DFT results

When Pb4Pt (space group Ccce) is calculated with DFT (r2SCAN), the atomic volume is 27.7 Å³/atom. Measurements on Pb4Pt (P4/nbm) find a volume of 26.55 Å³/atom (diffraction).

When hexagonal gallium nitride is calculated with PET-OMAD-S+D3(BJ) (machine-learned potential), the atomic volume is 11.2 Å³/atom. Experiment gives it a volume of 11.52 Å³/atom (diffraction).

We ran DFT (LDA) on Ni2PdSi3 (space group P4mm) (ε_[100] = +1%, uniaxial) and found that its atomic volume is 12.1 Å³/atom.

We ran DFT-PBE on niobium phosphide (space group I41md) (under biaxial strain of -2% in the (001) plane) and found that its atomic volume is 15.7 Å³/atom.

When PdPbS2 (space group Imma) (under 2 GPa) is calculated with PET-MAD-S 1.6 (machine-learned potential), the atomic volume is 21.3 Å³/atom.

We ran DFT (LDA) on silicon carbide (space group P3m1) (under 1 GPa) and found that its atomic volume is 10.3 Å³/atom. As measured, SiC (R3m) at ambient pressure has a volume of 10.36 Å³/atom (diffraction).

When HfSiC2 (space group P3m1) is calculated with DFT (r2SCAN), the atomic volume is 13.1 Å³/atom.

When monoclinic NiP2 (space group C2/c) (+1.6% biaxial strain in the (100) plane) is calculated with DFT-PBEsol, the atomic volume is 14.5 Å³/atom. As measured, unstrained NiP2 (C2/c) has a volume of 14.50 Å³/atom (diffraction).

We ran DFT-PBE on ordered Hf0.75Zr0.25O2 (space group I-42m) (under biaxial strain of -1.2% in the (100) plane) and found that its atomic volume is 11.1 Å³/atom.

When Ru2WTiN2 (space group P4mm) is calculated with DFT (LDA), the atomic volume is 11.5 Å³/atom.

We ran PET-OMAD-S (machine-learned potential) on 4H-germanium and found that its atomic volume is 22.8 Å³/atom. When Ge (Fd-3m) is measured, the volume is 22.64 Å³/atom (298 K, diffraction).

When Co4HoC (space group P6/mmm) is calculated with DFT-PBE, the atomic volume is 12.0 Å³/atom.

We ran DFT-PBE on Mg5PbSeTe5 (space group P3m1) and found that its atomic volume is 35.0 Å³/atom.

When ZnBeSeTe (space group P3m1) (under biaxial strain of +0.75% in the (0001) plane) is calculated with optB88-vdW, the atomic volume is 23.5 Å³/atom.

When wurtzite InN (space group P63mc) is calculated with PBE+D3, the atomic volume is 15.7 Å³/atom. Experimentally, it has a volume of 15.39 Å³/atom (diffraction).

We ran MACE-MPA-0 (machine-learned potential) on Ca6SiGeO2 (space group Imm2) and found that its atomic volume is 21.6 Å³/atom.